2-MnP4 by rVV10 => V/N 15.1 Å^3/atom; vs measured: volume = 14.61 Å³/atom (diffraction)
CaGeO3 perovskite (Pnma) by SCAN => V/N 10.4 Å^3/atom; vs measured: volume = 10.32 Å³/atom (diffraction)
orthorhombic Co2Si by vdW-DF3-opt2 => V/N 10.4 Å^3/atom; vs measured: volume = 10.89 Å³/atom (diffraction)
VAu2 (Cmcm) by MS2 => V/N 16.2 Å^3/atom; vs measured: volume = 15.93 Å³/atom (diffraction)
B2 NiGa (Pm-3m) by OFR2 => V/N 11.8 Å^3/atom; vs measured: volume = 12.02 Å³/atom (diffraction)
B2 RuGa (Pm-3m) by HSEsol => V/N 13.1 Å^3/atom; vs measured: volume = 13.64 Å³/atom (diffraction)
Cs2AgBiBr6 double perovskite by DFT (r2SCAN) => V/N 36.5 Å^3/atom
HoPt3 (Pm-3m) by rVV10 => V/N 17.9 Å^3/atom; vs measured: volume = 16.71 Å³/atom (diffraction)